Computed values

Compound; Symmetry; System; Functional; Remark; Result; experiment
Ge1 Ni1 Ti1; Pnma; -; PW91; doubtful: it includes the strain energy of another functional's geometry; formation energy from the elements -0.7 eV/atom; -
Ag2 Ga1 Sn1 (11-20) surface; P-6m2; slab thickness = 9.7 Å; DFT (PBEsol); -; work function 4.1 eV; -
Co2NiSi6; Immm; -; DFT (PBE); -; calculated energy gap 0.0 eV; -
ordered MoS1.5Se0.5; Pm; -; SCAN; doubtful: it includes the strain energy of another functional's geometry; formation energy from the elements -0.9 eV/atom; -
cubic CdF2 (111) surface; -; slab thickness = 12.7 Å; PBEsol+D3(BJ); doubtful: it includes the strain energy of another functional's geometry; surface energy σ 0.6 J m-2; -
Br1 Cl3 Cs2 I2 Ti1; Cm; -; DFT-LDA; -; "direction-averaged hole mass mh (harmonic mean) 0.504 m₀; formation energy referenced to the I4mm phases of Cs2TiBrI5 and Cs2TiBrCl5 19.02 meV per atom"; -
WN; P63mc; O substituting for N, 1 in 18; DFT (PBEsol); -; "lattice constant a 2.879 angstrom; cell parameter along the c axis 6.454 angstrom; doped-site bond distance d_avg, averaged over the 4 nearest neighbours 2.107 angstrom; relative variation of the volume per atom -0.078 %"; -
KO3Cl phase II; R3m; -; DFT (PBE); -; "calculated maximum bandgap in the neighbourhood of the Fermi energy 4.958 eV; calculated E_LUMO − E_HOMO 4.958 eV"; KO3Cl (P21/m): band gap 8.0 eV (reflection and photoemission yield spectra)
hexagonal NiTe (11-20) surface; -; slab thickness = 7.9 Å; DFT (PBEsol); -; work function 4.6 eV; -
Re1 Si1 Ti1 (10-10) surface; P-62m; slab thickness = 7.8 Å; r2SCAN meta-GGA; -; mean density of states in a window of roughly ±0.2 eV centred on EF 0.703 states/eV per atom; -
Al3 N6 Sc2 Y1; C2; neutral interstitial N (N_i), 36-site supercell; HSE06 hybrid DFT; -; "calculated maximum bandgap in the neighbourhood of the Fermi energy 0.934 eV; calculated E_LUMO − E_HOMO 0.501 eV; net spin magnetic moment per cell 0.999 μB; maximum spin magnetic moment on a single atom 0.231 μB"; -
Co1 Ni1 Si4; R-3m; Ga-on-Si substitution (GaSi) (10-fold site), 1-in-16 replacement; MACE-MPA-0 (machine-learned potential); -; substitution energy E_sub 0.3 eV; -